DFT results

La2BiTe (R-3m) was studied in HSE06 hybrid DFT (remark: doubtful: it includes the strain energy of another functional's geometry), where its enthalpy of formation equals -1.58 eV atom⁻¹.

Co (Fm-3m) was studied in HSE06 hybrid DFT, where its magnetic moment per atom equals 1.81 μB/atom. In experiments on it, the saturation moment per atom is 1.7 μB (fcc, approximate value).

Within BLYP, the Nb2WCrC2 (110) surface (P4mm) (8.9 Å slab) is found to have a work function Φ of 3.86 eV.

Within DFT (PBEsol), the neutral Va_Nb defect (site 3 of 3) in lithium triniobate (LiNb3O8) (P1) (cell size N_atoms = 36) (remark: doubtful: the moment doesn't fit the electron count, so bands are partly filled on this k-mesh) is found to have a calculated largest energy gap near the Fermi level of 1.521 eV and a calculated HOMO-LUMO gap of 0.000 eV. Experimentally, undoped LiNb3O8 (P21/c) has a band gap of 3.89 eV (powder, optical absorption edge).

The neutral Va_In defect (13-fold site) in Y5Ir2In4 (Pbam) (44-atom host supercell, chemical potentials taken from the elemental phases) was studied in HSE06 hybrid DFT (remark: doubtful: it includes the strain energy of another functional's geometry), where its ΔEf equals 2.38 eV.

The Au_Cu defect (site 4 of 4) in Ag2Cu2Al (P3m1) (x_Au = 6.25%) was studied in r2SCAN meta-GGA, where its lattice parameter a equals 2.807 Å, its unit-cell edge length c equals 21.69 Å, its mean dopant–neighbour distance over the 12 closest atoms equals 2.761 Å and its atomic volume change ΔΩ/Ω0 equals 0.926 %.

The neutral Va_C defect (next to 6 Hf) in Hf4MoC3N2 (R-3m) (cell size N_atoms = 30) was studied in HSE06 hybrid DFT, where its N(E) within ~0.4 eV of EF equals 0.241 states/eV per atom.

RuNiCu (Imm2) was studied in DFT (PBEsol), where its lattice parameter a equals 2.518 Å, its b lattice parameter equals 3.610 Å, its unit-cell edge length c equals 7.760 Å, its density equals 10.51 g/cc, its average nearest-neighbor distance equals 2.518 Å and its smallest interatomic separation equals 2.518 Å.

Within DFT (PBEsol), a neutral Se vacancy (site 4 of 6) in CdHg2Zn3Se6 (Pmm2) (24-atom cell, from the pure elements) is found to have a ΔEf of 2.66 eV.

ordered Sn0.25Ge0.75 (Imm2) was studied in PET-MAD-S 1.6 (machine-learned potential), where its atomic volume equals 26.1 A^3/atom.

the WRhNi6 (100) surface (I4/mmm) (7.3 Å slab) was studied in HISS (remark: doubtful: it includes the strain energy of another functional's geometry), where its surface formation energy equals 1.82 J m⁻².

The neutral Cu_i defect in tungsten trioxide (WO3) (P-42_1m) (cell size N_atoms = 32) was studied in DFT (PBEsol), where its calculated HOMO-LUMO gap equals 0.000 eV.

Within r²SCAN+rVV10, tetragonal Pt3Al (P4/mbm) is found to have a N(E) within ~0.4 eV of EF of 0.514 states/eV per atom.

Within DFT (PBEsol), CaMgBi (I4/mmm) is found to have an atomic volume of 27.6 A^3/atom.

the Ta5Fe (101) surface (P4/mmm) (12.1 Å slab) was studied in r2SCAN meta-GGA, where its surface formation energy equals 2.90 J m⁻².

Within rVV10, a free-standing 2D crystal of ordered In0.875Ga0.125Se (R3m) (1-layer) is found to have an E_vac − E_VBM of 6.07 eV.

Ni3P (P1) was studied in r2SCAN meta-GGA, where its N(E) within ~0.4 eV of EF equals 0.601 states/eV per atom.

The Li_Mg defect (14-fold site) in BaMg6Sn2 (P4/mmm) (1 out of 24) was studied in MS1 (remark: doubtful: it includes the strain energy of another functional's geometry), where its substitution energy equals -0.23 eV.

Within HSE06 hybrid DFT, the (001) surface of strontium tellurate (SrTeO4) (C2/c) (4.1 Å slab) is found to have an electron affinity χ of 3.64 eV.

The (11-20) surface of CsKCd2Sb2 (P-3m1) (4.8 Å film) was studied in PBEsol+D3(BJ), where its electron affinity χ equals 2.26 eV.

The Sn_Ga defect (site 1 of 2) in ZnGa4GeN6 (Cm) (1 out of 12) was studied in r²SCAN+D3(BJ)-ATM, where its calculated largest energy gap near the Fermi level equals 1.424 eV and its calculated HOMO-LUMO gap equals 0.000 eV.

Within HSE06 hybrid DFT, KLa2MnO5 (Immm) (remark: doubtful) is found to have a calculated VBM–CBM gap of 1.02 eV.

Within r²SCAN+SOC, the Zn_Pt defect in PtPdNi2Ge4 (Pm) (1 out of 4) is found to have a N(E) within ~0.4 eV of EF of 0.326 states/eV per atom.

Ga2Al2B3As7 (I-4m2) was studied in AM05 (remark: doubtful: it includes the strain energy of another functional's geometry), where its enthalpy of formation equals -0.03 eV atom⁻¹.

Within r2SCAN meta-GGA, the Hg_Al defect (site 1 of 2) in ordered In0.25Ga0.25Al0.5N (I-4) (1 out of 8) is found to have a total spin magnetic moment of the cell of 0.998 μB and a largest on-site spin moment of 0.161 μB.

Zn12Sb5As3O24 (P1) was studied in SevenNet-0+D3(BJ) (machine-learned potential), where its atomic volume equals 15.6 A^3/atom.

Within r²SCAN+D3(BJ)-ATM, Mg2Zn3Se2Te3 (R3m) is found to have a hole effective mass mh* harmonically averaged over directions of 0.344 m_e.

the VRh (001) surface (P2/m) (19.5 Å slab) was studied in r2SCAN meta-GGA, where its average nearest-neighbor distance equals 2.543 Å, its film thickness t from the outermost nuclear positions equals 17.34 Å and its smallest interatomic separation equals 2.491 Å.

Fe3Co2Pt3Ni4 (Pm) was studied in WC, where its N(E) within ~0.4 eV of EF equals 0.821 states/eV per atom, its spin polarization ratio near the Fermi energy equals -45.95 % and its largest on-site spin moment equals 2.883 μB.

Within AM05, the LaFeAl4 (001) surface (Pmma) (13.8 Å slab) is found to have a work function Φ of 2.59 eV.

Within HSE06 hybrid DFT, the (101) surface of Mg4SnSb (P4/mmm) (3.9 Å film) is found to have a N(E) within ~0.2 eV of EF of 0.402 states/eV per atom.

A thin film exposing the (0001) face of barium (Ba) (around 14 angstroms thick, outermost barium swapped out for strontium) was studied in DFT (PBEsol), where its work function Φ equals 2.42 eV.